First-principles data

Ga2Al3P2As3 [Imm2] was studied in PET-OMat-S (machine-learned potential), where its volume equals 22.5 Å³/atom.
A 2D slab of 1T-SnSe2 (2L) was studied in PBE+D3, where its ionization energy equals 6.21 eV.
Within RPBE, SnGeSi2O8 [P1, no. 1] (remark: doubtful: it includes the strain energy of another functional's geometry) is found to have an energy of mixing from GeSiO4 and SnSiO4 in the C2 structure of -0.472 meV/atom.
Within DFT-PBEsol, the (010) surface of Ag3O4 [P21/c] (13.8 Å film) is found to have a work function of 6.14 eV.
Within BLYP, the (010) surface of M-type TaYO4 (slab thickness = 11.1 Å) is found to have an electron affinity of 3.06 eV.
Within DFT-PBE, a film, in (001) orientation, of FeNi (film thickness ~9 Å, {110}-oriented with respect to the parent cubic axes, Ru in place of the outermost Fe) is found to have a density of states within about 0.2 eV of the Fermi level of 1.270 states/eV per atom, a spin polarisation near the Fermi level of -27.98 % and a largest spin moment on one atom of 2.748 μB.
Within DFT-PBEsol, WC-type NbN is found to have a lattice constant a of 2.934 Å and a lattice constant c of 2.855 Å. When it is measured, a = 2.94, c = 2.79 Å (diffraction).
Within r2SCAN+D3(BJ), neutral Te on the Pt site (next to 2 S and 4 Se) in Pt3TeSSe4 [Cm, no. 8] (pure-element reservoirs, 27-atom supercell) is found to have a defect formation energy of 1.79 eV.